trigonal Na2LiRhH6 in P-3m1, neutral interstitial Li, periodic cell with 60 atoms; mTASK; calculated maximum gap around the Fermi energy 4.649 eV; calculated E_gap (HOMO-LUMO) 0.000 eV
In3Ga2Sn2 in C2/m; GGA-PBEsol (remark: without LO-TO splitting); top zone-centre optical mode 148 1/cm
CaCl2 in P42/mnm, In substituting for Ca, 1 in 8; SevenNet-0 (machine-learned potential); substitutional energy 4.43 eV
Sc2HfIr2 in P-3m1, (11-20) surface, 6.7 Å film; r²SCAN; surface energy σ 1.81 J/m^2
(1 1 0) cubic IrPdCuGa surface in F-43m, 10.6-Å-thick slab; optB88-vdW; workfunction 5.21 eV
tetragonal TiVPt6 in P4/mmm, substitutional Ni on the Pt site (next to 8 Pt and 4 V), 1 of 24 replaced; r²SCAN (remark: doubtful); substitutional energy 0.51 eV
zircon-type lutetium vanadate in I41/amd, substitutional Zn on the vanadium site, 1 of 6 replaced; GGA-PBEsol; calculated maximum gap around the Fermi energy 2.227 eV; calculated E_gap (HOMO-LUMO) 0.000 eV; vs experiment: undoped LuVO4 (I41/amd): band gap 3.87 eV (luminescence excitation spectra)
anatase TiO2 in I41/amd, (110) surface, 6.7 Å film; LAK; conduction band minimum below the vacuum level 4.17 eV; vs experiment: TiO2 (anatase, I41/amd): electron affinity 3.9 eV
monoclinic In3Ga3AlSb7 in Cm, neutral interstitial In, 42-atom supercell, referenced to the pure elements; PET-OMAD-S (machine-learned potential); formation enthalpy 1.10 eV
orthorhombic Zr3PAs in Cmcm; GGA-PBEsol; N(E) within ~0.4 eV of EF 0.637 states/eV per atom
tetragonal W4MoO12 in I4/mmm, substitutional vanadium on the W site, 1 of 8 replaced; vdW-DF2; N(E) within ~0.4 eV of EF 0.357 states/eV per atom; spin polarization around the Fermi energy -2.55 %; largest local magnetic moment (spin contribution) 1.270 μ_B
Sc2InN in Cmcm, neutral N vacancy, 32-atom cell; GGA-PBEsol; N(E) within ~0.4 eV of EF 0.600 states/eV per atom
rhombohedral Hf3Rh4In in R-3m, neutral vacant Hf site (14-fold site), periodic cell with 32 atoms; r²SCAN; N(E) within ~0.4 eV of EF 0.626 states/eV per atom
trigonal FeCo8Ni3 in P-31m, neutral Co-on-Ni antisite (site 2 of 2), periodic cell with 36 atoms; r²SCAN; average outward relaxation of the first-neighbor shell around the defect -0.004 Å; largest displacement of a host atom 0.006 Å
rhombohedral CdZn3Se2Te2 in R3m; GGA-PBEsol; harmonic average of the effective mass of holes over crystal directions 0.183 m₀; polycrystalline shear modulus in the Voigt-Reuss-Hill approximation 22.13 GPa; Young's modulus (Voigt–Reuss–Hill average) 58.32 GPa; elastic stiffness coefficient c11 87.32 GPa; elastic stiffness coefficient c12 37.40 GPa
SrMg5In6, (010) film, about 7 Å thick ({110} on the underlying tetragonal axes), with Ga for the outermost In; r²SCAN; workfunction 3.80 eV